Simulation summary

With HISS, we obtain for W4Ag in I4/m a minimum optical phonon frequency ω_min at the Γ point (imaginary modes negative) of 126.8 cm^-1. With TM, we obtain for Pd2TeSeS2 in P1 (P1 order with 44% unlike pairs) (remark: doubtful: it includes the strain energy of another functional's geometry) a formation energy per atom of -0.3 eV/atom. Calculations on Zr4Ti4ZnAg3 in I4mm with HSE06 yield a mean atomic volume of 19 Å³/atom. Calculations on fcc Ar in Fm-3m with LDA (remark: doubtful) yield a directionally averaged hole effective mass (harmonic mean) of 1.825 m₀. Calculations on AsTe2 in C2/m with HSE06+D3 yield a calculated bandgap of 0.4 eV. Calculations on CTe2 in Pbcn (+0.8% biaxial strain in the (001) plane) with HSEsol yield a calculated bandgap of 1.6 eV. Calculations on Sc5Ag4Sn in P4/mmm with r2SCAN yield a formation energy per atom of -0.3 eV/atom. With PBEsol, we obtain for PdAu2 in C2/m (-3.6% uniaxial strain along [010], other dimensions held) an electronic density of states near the Fermi level (within about 0.2 eV) of 0.357 states/eV per atom and a uniaxial stress σ (positive in tension) of -8.677 GPa. Calculations on Cu2HgSiSeS2Te in Cm (+3% uniaxial strain along [001], other dimensions held) with PBEsol yield a total energy per atom referenced to zero strain of 6.328 meV atom⁻¹ and a uniaxial stress σ (positive in tension) of 3.054 GPa. Calculations on C6Br6 in P21/c (on the lattice of C6I6) with BEEF-vdW yield a calculated lowest direct band-gap energy E_dir of 2.635 eV. With SCAN+rVV10, we obtain for MoCl3 in Pm-3m a mean atomic volume of 27 Å³/atom. When MoCl3 (C2/c) is measured, the volume is 22.32 Å³/atom (diffraction). Calculations on U2Mn in P6/mmm with PBEsol+SOC yield an electronic density of states near the Fermi level (within about 0.2 eV) of 1.673 states/eV per atom, a largest on-site spin moment of 1.491 μ_B and a maximum absolute site-resolved orbital moment m_orb of 0.017 μ_B. With HSEsol, we obtain for Nb6WSi in Pm-3 a mean atomic volume of 17 Å³/atom. With r2SCAN, we obtain for ordered Rb2Se0.25S0.25Te0.5 in P2/m a formation energy per atom of -1.2 eV/atom. With PBEsol, we obtain for InSb3Al4N8 in R3m (on the lattice of InGa3Al4N8) an electronic density of states near the Fermi level (within about 0.4 eV) of 0.195 states/eV per atom. Calculations on C9H5N in P-1 (at 2 GPa) with HSE06+D3(BJ) yield a calculated lowest direct band-gap energy E_dir of 3.761 eV.